First-principles data

Compound & Space group & experiment & Functional & ε_∞ (r2SCAN) \\
\hline
HZO (HfZrO4) & No. 13 & - & r²SCAN & 4.54 \\
Nb2MoO8 & P21/c & - & r²SCAN & 7.47 \\
silver(I) iodide (AgI) & No. 154 & AgI (zincblende, F-43m): electronic permittivity 4.9 & r²SCAN & 5.65 \\
LiVO3 & Cc & - & r²SCAN & 2.83 \\
Sr7Al6HfO18 & No. 148 & - & r²SCAN & 3.17 \\
KTaS2 & No. 194 & - & r²SCAN & 10.24 \\
CaAsPO6 & No. 188 & - & r²SCAN & 3.21 \\
Pb4TiGe3O12 & R3m & - & r²SCAN & 5.58 \\
hexagonal zinc sulphide & - & ZnS (zincblende, F-43m): electronic permittivity 5.14 & r²SCAN & 5.38 \\
AlC2P & No. 122 & - & r²SCAN & 6.96 \\
AgCuGa2Se4 & No. 82 & - & r²SCAN & 8.95 \\
YF3 & P-3c1 & YF3 (Pnma): electronic permittivity 2.453 (along c, 295 K, polarized infrared reflectance) & r²SCAN & 2.65 \\
magnesium cyanamide (MgCN2) & No. 166 & - & r²SCAN & 3.22 \\
YCuTe2 & P3m1 & - & r²SCAN & 10.38 \\
half-Heusler TaFeSb & F-43m & - & r²SCAN & 19.40 \\
GaAsS3 & No. 36 & - & r²SCAN & 9.02 \\
γ-lanthanum metaborate & - & - & r²SCAN & 3.54 \\
TlInGaI3 & No. 11 & - & r²SCAN & 7.83 \\
Ti3SnO7 & P21/m & - & r²SCAN & 6.27 \\
Be5SeS4 & No. 119 & - & r²SCAN & 5.07 \\
GaAlN2 & No. 31 & Al0.5Ga0.5N (alloy, P63mc): electronic permittivity 4.4 (film, in the basal plane, infrared ellipsometry) & r²SCAN & 4.79 \\
Tl4WO5 & No. 79 & - & r²SCAN & 7.30 \\
W2TeSeS2 & Cm & - & r²SCAN & 11.83 \\
CdZnTe2 & No. 122 & - & r²SCAN & 7.70 \\